When Ni2GeO4 (Fd-3m) is measured, the bulk modulus is 203 GPa. r2SCAN, Reuss's bound at 300 K gives spinel nickel orthogermanate a r2SCAN-calculated K_Reuss at 300 K of 202.6 GPa. r2SCAN, Reuss's bound at 300 K predicts that Rh4Zn3Ge (P4/mmm) has a r2SCAN-calculated K_Reuss at 300 K of 194.7 GPa. r2SCAN, Reuss's bound at 300 K predicts that Mn6Sn2CN (P4/mmm) has a r2SCAN-calculated K_Reuss at 300 K of 92.9 GPa. r2SCAN, Reuss's bound at 300 K predicts that Cu8Ge (I4/mmm) has a r2SCAN-calculated K_Reuss at 300 K of 143.7 GPa. As measured, HfO2 (P21/c) has a bulk modulus of 195 GPa (X-ray diffraction under pressure). r2SCAN, Reuss's bound at 300 K gives m-hafnium(IV) oxide a r2SCAN-calculated K_Reuss at 300 K of 203.2 GPa. r2SCAN, Reuss's bound at 300 K gives CaDyScSe4 (P2/m) a r2SCAN-calculated K_Reuss at 300 K of 46.0 GPa. r2SCAN, Reuss's bound at 300 K gives Li4ZrO4 (Cmcm) a r2SCAN-calculated K_Reuss at 300 K of 68.6 GPa. In experiments on MgTiO3 (R-3), the bulk modulus is 161 GPa (single crystal, high-pressure single-crystal X-ray diffraction). r2SCAN, Reuss's bound at 300 K gives geikielite (MgTiO3) (R-3) a r2SCAN-calculated K_Reuss at 300 K of 168.5 GPa. r2SCAN, Reuss's bound at 300 K predicts that Ni15PtGe4 (P4/mmm) has a r2SCAN-calculated K_Reuss at 300 K of 200.6 GPa. r2SCAN, Reuss's bound at 300 K predicts that G-phase Sc6Ni16Ge7 has a r2SCAN-calculated K_Reuss at 300 K of 149.3 GPa. r2SCAN, Reuss's bound at 300 K gives Zr4GeSi3 (P2_1/m) a r2SCAN-calculated K_Reuss at 300 K of 139.5 GPa. r2SCAN, Reuss's bound at 300 K predicts that Hf2ZrGe2 (P4/mbm) has a r2SCAN-calculated K_Reuss at 300 K of 132.2 GPa. r2SCAN, Reuss's bound at 300 K predicts that CeHf3O8 (P1) has a r2SCAN-calculated K_Reuss at 300 K of 196.5 GPa.